Simulation summary

monoclinic C$_2$SF$_6$ (#11) by HSE06 => calculated electronic band gap 6.47 eV
cubic Ru$_4$LaP$_{12}$ (#204) by r2SCAN => calculated electronic band gap 0.00 eV [experiment: band gap = 0 eV (a metal, no gap)]
tetragonal InAuSe$_2$ (#121) by HSE06 => calculated electronic band gap 2.37 eV
monoclinic disodium trititanate (#11) by HSE06 => calculated electronic band gap 4.81 eV [experiment: optical gap = 3.7 eV (pristine, undoped, UV-vis diffuse reflectance)]